First-principles data

Li3Sc(BO3)2 (P21/c) (compare: elements) was studied in DFT-LDA, where its LDA equilibrium volume equals 9.16 Å³ per atom and its LDA-calculated formation enthalpy ΔH<sub>f</sub> at 0 K equals -2.884 eV atom⁻¹. In experiments on it, the volume is 9.69 Å³/atom (293 K, diffraction).
Within DFT-LDA, X2-scandium oxyorthosilicate (compare: mixture) is found to have a LDA equilibrium volume of 11.13 Å³ per atom and a LDA-calculated formation enthalpy ΔH<sub>f</sub> at 0 K of -3.635 eV atom⁻¹.
KMgBi (P4/nmm) (compare: elements) was studied in DFT-LDA, where its LDA equilibrium volume equals 31.32 Å³ per atom and its LDA-calculated formation enthalpy ΔH<sub>f</sub> at 0 K equals -0.548 eV atom⁻¹.
K<sub>3</sub>OBr (Pm-3m) (compare: mixture) was studied in DFT-LDA, where its LDA equilibrium volume equals 25.62 Å³ per atom and its LDA-calculated formation enthalpy ΔH<sub>f</sub> at 0 K equals -1.474 eV atom⁻¹.